{"compound": "MnPd₂Pb", "space_group": "Fm-3m", "system": "under biaxial strain of -1.2% in the (001) plane", "method": "r2SCAN+SOC", "net magnetic moment [μB per atom]": 1.12}
{"compound": "Cu3As2O8", "space_group": "P-1", "method": "MS0", "remark": "not the ground state", "net magnetic moment [μB per atom]": 0.23}
{"compound": "Ca₃Ni₂O₅", "space_group": "Immm", "method": "DFT (PBEsol)", "net magnetic moment [μB per atom]": 0.06}
{"compound": "TiIrCoAl", "space_group": "F-43m", "system": "on the lattice of HfIrCoAl", "method": "r2SCAN meta-GGA", "net magnetic moment [μB per atom]": 0.25}
{"compound": "Mn₂Fe₂Ni", "space_group": "I4mm", "system": "ε_[001] = +0.5%, uniaxial", "method": "HSE06 hybrid DFT", "net magnetic moment [μB per atom]": 3.10}
{"compound": "CrSnS₂", "space_group": "R-3m", "method": "r2SCAN meta-GGA", "remark": "not the ground state", "net magnetic moment [μB per atom]": 0.75}
{"compound": "MnRuSn₄", "space_group": "I422", "method": "WC", "net magnetic moment [μB per atom]": 0.49}
{"compound": "D019 WCo₃", "space_group": "P6₃/mmc", "system": "-3% axial strain along [0001] at fixed cross-section", "method": "DFT-LDA", "net magnetic moment [μB per atom]": 0.00}
{"compound": "MnPt₅", "space_group": "P2/m", "method": "vdW-DF-cx", "net magnetic moment [μB per atom]": 0.77}
{"compound": "RhNi₂Ag₃", "space_group": "P4/mmm", "method": "PBEsol+SOC", "net magnetic moment [μB per atom]": 0.22}
{"compound": "Fe2NiSi", "space_group": "Imm2", "method": "DFT (PBEsol)", "net magnetic moment [μB per atom]": 1.12, "expt.": "Fe2NiSi (inverse Heusler, Hg2CuTi type, F-43m): saturation moment per atom = 1.025 μB (SQUID magnetometry)"}
{"compound": "VSeTe", "space_group": "C2/m", "method": "HSE06 hybrid DFT", "net magnetic moment [μB per atom]": 0.42}